| Crystal | Space group | Method | Volume [Å³ per atom] | experiment |
|---|---|---|---|---|
| ZrPdSn | F-43m, cubic | r2SCAN+rVV10 | 21.2 | volume 21.05 Å³/atom (diffraction) |
| KBeBO3 | Cc, monoclinic | r2SCAN+rVV10 | 13.3 | - |
| Sn2TeI2 | P-3m1, trigonal | r²SCAN | 39.0 | - |
| TbAg2Si2 | I4/mmm, tetragonal | r²SCAN | 18.4 | volume 18.29 Å³/atom (diffraction) |
| CeRu3B2 | P6/mmm | r²SCAN | 13.1 | volume 13.19 Å³/atom (diffraction) |
| CsLuS2 | P-3m1, trigonal | r²SCAN | 28.0 | - |
| FeSi-type cobalt monosilicide | - | r²SCAN | 10.5 | - |
| RbSCN | P4/nmm | r2SCAN+rVV10 | 23.8 | - |
| simmonsite (Na2LiAlF6) | - | r2SCAN+rVV10 | 10.2 | volume 10.65 Å³/atom (diffraction) |
| TlPbSCl | Cmcm, orthorhombic | r2SCAN+rVV10 | 27.9 | - |
| Hf2Nb3H3 | P4/nmm | r²SCAN | 13.1 | - |
| RbHTeO3 | P1 | r²SCAN | 18.7 | - |
| NaSn2As2 | R-3m, rhombohedral | r²SCAN | 26.1 | volume 25.55 Å³/atom (diffraction) |
| SrPdP | P-6m2 | r²SCAN | 22.1 | - |
| NdW6Si2 | I4/mmm | r²SCAN | 17.8 | - |
| Ta3Te2 | I4/mmm, tetragonal | r2SCAN+rVV10 | 22.3 | - |